| formula | symmetry | case | functional | result | expt. |
|---|---|---|---|---|---|
| TaRh2Cu | P4/mmm, No. 123 | - | HSE | near-Fermi-level density of states (DOS, window half-width ≈ 0.2 eV) 0.125 states/eV per atom | - |
| SbGa2NAs2 | Imm2 | - | LAK | near-Fermi-level density of states (DOS, window half-width ≈ 0.2 eV) 0.282 states/eV per atom | - |
| Mn4PtNi | Cmmm, No. 65 | - | MVS | near-Fermi-level density of states (DOS, window half-width ≈ 0.2 eV) 1.061 states/eV per atom; spin polarisation in the vicinity of the Fermi level 36.18 %; largest single-site spin moment (m_max) 3.087 Bohr magnetons | - |
| HfZr2Se3Te3 | P3m1, No. 156 | at 4.5 GPa | rev-vdW-DF2 | near-Fermi-level density of states (DOS, window half-width ≈ 0.2 eV) 0.280 states/eV per atom | - |
| Al2PtPd | P4/mmm, No. 123 | - | optB88-vdW | near-Fermi-level density of states (DOS, window half-width ≈ 0.2 eV) 0.330 states/eV per atom; ⟨v_F⟩ 9.489 10⁵ m/s | - |
| Mg5Zr3 | I4/mmm | - | r²SCAN | near-Fermi-level density of states (DOS, window half-width ≈ 0.2 eV) 1.025 states/eV per atom | - |
| WMoTiC3 | P-6, No. 174 | - | vdW-DF3-opt2 | near-Fermi-level density of states (DOS, window half-width ≈ 0.2 eV) 0.722 states/eV per atom | - |
| NbZn2 | I4/mmm, No. 139 | - | GGA-PBEsol | near-Fermi-level density of states (DOS, window half-width ≈ 0.2 eV) 0.297 states/eV per atom; ⟨v_F⟩ 6.763 10⁵ m/s; VRH shear modulus G 66.23 GPa; VRH Young's modulus 171.7 GPa; ν_VRH 0.296; polycrystalline longitudinal sound velocity 5.234 km s⁻¹ | - |
| Nb3Zn2 | I4/mmm, No. 139 | on the lattice of Nb3Au2 | optB88-vdW | near-Fermi-level density of states (DOS, window half-width ≈ 0.2 eV) 0.880 states/eV per atom | - |
| TiCu2 | Cmcm | - | AM05 | near-Fermi-level density of states (DOS, window half-width ≈ 0.2 eV) 0.531 states/eV per atom | - |
| AgZn2GaO4 | I-42m, No. 121 | - | GGA-PBEsol | near-Fermi-level density of states (DOS, window half-width ≈ 0.2 eV) 0.216 states/eV per atom; VRH shear modulus G 23.64 GPa; VRH Young's modulus 66.96 GPa; C11 163.9 GPa; C12 134.8 GPa; C13 120.8 GPa | - |
| ZrTi4C5 | I4/m, No. 87 | on the lattice of TaTi4C5 | HSE | near-Fermi-level density of states (DOS, window half-width ≈ 0.2 eV) 0.099 states/eV per atom | - |
| Ti2Rh4SiGe | Cmmm, No. 65 | - | optB88-vdW | near-Fermi-level density of states (DOS, window half-width ≈ 0.2 eV) 0.452 states/eV per atom | - |
| WRu3Al2 | P4/mmm | -1% biaxial strain in the (100) plane | vdW-DF3-opt1 | near-Fermi-level density of states (DOS, window half-width ≈ 0.2 eV) 0.519 states/eV per atom | - |
| TaIrRhZn | I-4m2, No. 119 | +1.5% uniaxial strain along [001] | HSE | near-Fermi-level density of states (DOS, window half-width ≈ 0.2 eV) 0.243 states/eV per atom; ⟨v_F⟩ 8.575 10⁵ m/s; strain energy per atom 1.889 meV/atom; σ_uniaxial (tensile > 0) 2.741 GPa | - |
| V5Pt | Cmmm, No. 65 | on the lattice of Ta5Pt | GGA-PBEsol | near-Fermi-level density of states (DOS, window half-width ≈ 0.2 eV) 1.399 states/eV per atom; spin polarisation in the vicinity of the Fermi level 12.92 %; largest single-site spin moment (m_max) 0.785 Bohr magnetons | - |
| Hf3ZrCN3 | I4mm, No. 107 | - | GGA-PBEsol | near-Fermi-level density of states (DOS, window half-width ≈ 0.2 eV) 0.266 states/eV per atom; VRH shear modulus G 181.2 GPa; VRH Young's modulus 444.6 GPa; C11 603.5 GPa; C12 110.9 GPa; C13 107.5 GPa | - |
| CaAuSi | P4/nmm | - | SCAN | near-Fermi-level density of states (DOS, window half-width ≈ 0.2 eV) 0.513 states/eV per atom | - |
| MnSb2 | I4/mcm | - | LDA (VWN) | near-Fermi-level density of states (DOS, window half-width ≈ 0.2 eV) 0.566 states/eV per atom; largest single-site spin moment (m_max) 3.190 Bohr magnetons | MnSb2 (Pnnm): ordered moment = 2.7 μB (for Mn, 4 K, powder neutron diffraction) |
| WV3C4 | P-6m2, No. 187 | - | BEEF-vdW | near-Fermi-level density of states (DOS, window half-width ≈ 0.2 eV) 0.949 states/eV per atom | - |
| WSi3C4 | Amm2, No. 38 | - | MGGAC | near-Fermi-level density of states (DOS, window half-width ≈ 0.2 eV) 0.265 states/eV per atom | - |
| Zr5Zn | P4/mmm | - | WC | near-Fermi-level density of states (DOS, window half-width ≈ 0.2 eV) 1.327 states/eV per atom | - |
| Pt3Cu | I4/mmm, No. 139 | - | r²SCAN+rVV10 | near-Fermi-level density of states (DOS, window half-width ≈ 0.2 eV) 1.182 states/eV per atom; ⟨v_F⟩ 2.737 10⁵ m/s | - |
| BaPt3B2 | P6/mmm, No. 191 | on the lattice of BaRh3B2 | HSE | near-Fermi-level density of states (DOS, window half-width ≈ 0.2 eV) 0.432 states/eV per atom | - |
| Cd4SSe2Te | R3m, No. 160 | - | optB88-vdW | near-Fermi-level density of states (DOS, window half-width ≈ 0.2 eV) 0.191 states/eV per atom | - |
| hexagonal tricobalt nitride | - | - | PBEsol+SOC | near-Fermi-level density of states (DOS, window half-width ≈ 0.2 eV) 1.219 states/eV per atom; largest single-site spin moment (m_max) 0.830 Bohr magnetons; largest absolute orbital contribution to an atom's magnetic moment 0.028 Bohr magnetons | - |
| Mo3Cu | Immm | - | SG4 | near-Fermi-level density of states (DOS, window half-width ≈ 0.2 eV) 0.782 states/eV per atom; ⟨v_F⟩ 4.050 10⁵ m/s | - |
| alpha-ditantalum carbide | P-3m1, No. 164 | +1.2% shear strain between [11-20] and [1-100] | WC | near-Fermi-level density of states (DOS, window half-width ≈ 0.2 eV) 0.246 states/eV per atom | - |
| PdNiAuSn | I-4m2, No. 119 | - | HSE | near-Fermi-level density of states (DOS, window half-width ≈ 0.2 eV) 0.360 states/eV per atom; ⟨v_F⟩ 9.791 10⁵ m/s | - |
| V2Al3 | C2/m, No. 12 | +2% uniaxial strain along [001] | revTPSS | near-Fermi-level density of states (DOS, window half-width ≈ 0.2 eV) 0.400 states/eV per atom | - |
| Ta5Re | P4/mmm, No. 123 | - | WC | near-Fermi-level density of states (DOS, window half-width ≈ 0.2 eV) 0.842 states/eV per atom | - |
| Zr2HgN | Cmcm, No. 63 | on the lattice of Zr2ZnN | HISS | near-Fermi-level density of states (DOS, window half-width ≈ 0.2 eV) 0.288 states/eV per atom | - |